DFT results

rhombohedral KNbO3, +1% [11-20] uniaxial strain
functional: MACE-MPA-0 (machine-learned potential)
volume: 13.8 Å³/atom
observed: unstrained KNbO3 (P4mm): volume 12.98 Å³/atom (diffraction)

Cd5Zn3S7Se (P3m1)
functional: Stillinger-Weber (force field)
volume: 23.1 Å³/atom

Ti2SnO6 (C222)
functional: GGA-PBEsol
volume: 20.8 Å³/atom

HgTe (F-43m)
functional: PBE+D3
volume: 35.7 Å³/atom
observed: volume 34.01 Å³/atom (diffraction)